1. WPb2 (P6222), (0001) surface, 7.6 Å film: PBE work function 4.17 eV
2. CoNiSi2(100) slab (Pmn21), 4.8 Å slab: vdW-DF-C09 work function 4.69 eV
3. CoAl (cobalt monoaluminide) (R-3m), (10-10) surface plane, 3.9 Å slab: PBE work function 4.01 eV
4. CdI2-type iron dichloride, sheet, N = 3 layers: rev-vdW-DF2 work function 5.70 eV
5. Na2Au(101) slab (I4/mcm), 10.9 Å slab: vdW-DF-cx work function 2.37 eV
6. HfSeTe (P3m1), sheet, 3 layers: rev-vdW-DF2 (remark: doubtful) work function 5.13 eV
7. YAuPb(110) slab (F-43m), 14.3 Å slab: PBEsol work function 3.87 eV
8. VTaC2, (11-20) film, roughly 9 Å in thickness, a {110} face of the cubic parent, outermost vanadium substituted with tungsten: PBE work function 4.48 eV
9. InGaBP3 (P3m1), (11-20) surface, 5.6 Å film: PW91 (remark: doubtful) work function 4.83 eV
10. W (Im-3m), (111) surface, 14.6 Å film: PBE work function 4.22 eV [measured: work function = 4.47 eV (bcc, single crystal, (111) face, field emission retarding potential)]
11. CaBGeP(100) slab (P4/nmm), 8.0 Å slab: PBEsol work function 3.73 eV
12. TiTaCoAl3(010) slab (Amm2), 5.5 Å slab: PBEsol work function 4.33 eV
13. AuCuSn2(010) slab (Imm2), 5.2 Å slab: PBE work function 4.42 eV
14. NbAs (niobium monoarsenide) (I41md), (110) surface plane, 6.1 Å slab: PBEsol work function 3.89 eV
15. Hf2P3I3 (Pm), sheet, 1 layer: PBEsol (remark: doubtful) work function 5.08 eV
16. AlPS3, sheet: PBEsol work function 4.61 eV
17. B20 rhodium monosilicide(001) slab (P213), 7.1 Å slab: PBE work function 4.56 eV
18. tetrataenite (FeNi), (110) surface plane, 3.5 Å slab: PBE work function 4.59 eV
19. LaBi3, (111) film, about 9 Å thick, with In for the outermost Bi: PBE work function 3.58 eV
20. CoSO (P3m1), sheet, 1-layer slab: LDA (remark: doubtful) work function 5.32 eV
21. bcc Fe (Im-3m), (001) surface, 8.5 Å film: LDA work function 4.31 eV [measured: work function = 4.68 eV (bcc, single crystal, (001) face)]
22. L10 PdAu(110) slab (P4/mmm), 10.0 Å slab: PBE work function 5.35 eV
23. AlB2-type yttrium diboride(11-20) slab, 11.5 Å slab: LDA+SOC work function 3.19 eV
24. TaNbMo3(11-20) slab (R3m), 6.8 Å slab: revPBE work function 4.19 eV
25. Ta4WTiC6(010) slab (C2/m), 9.4 Å slab: PBE work function 3.91 eV
26. W2MoSi6(001) slab (C222), 13.2 Å slab: PBEsol work function 4.33 eV
27. SrAuSi3(100) slab (I4mm), 4.4 Å slab: r2SCAN+D3(BJ) work function 4.09 eV
28. Ta2VC3 (Immm), (001) surface, 4.6 Å film: LDA work function 4.50 eV
29. ThCr2Si2-type LaCo2P2(101) slab (I4/mmm), 3.5 Å slab: r²SCAN (remark: doubtful) work function 4.36 eV
30. D022 titanium trialuminide(100) slab, 3.8 Å slab: PBEsol work function 4.30 eV
31. TaTe4 (tantalum tetratelluride) (P4/mcc), (100) surface plane, 6.6 Å slab: PBE work function 4.77 eV
32. 2H-tantalum disulphide, sheet, 1-layer slab: r²SCAN work function 6.04 eV [measured: TaS2 (P63/mmc): work function = 5.6 eV]